crystal	space group	case	method	volume [Å³ per atom]	observed
Co6 Si5 Ti1	Cmmm	-	PBEsol	11	-
cubic GeTe	-	at 2 GPa	optB86b-vdW	26	GeTe (Fm-3m) at ambient pressure: volume 27.16 Å³/atom (diffraction)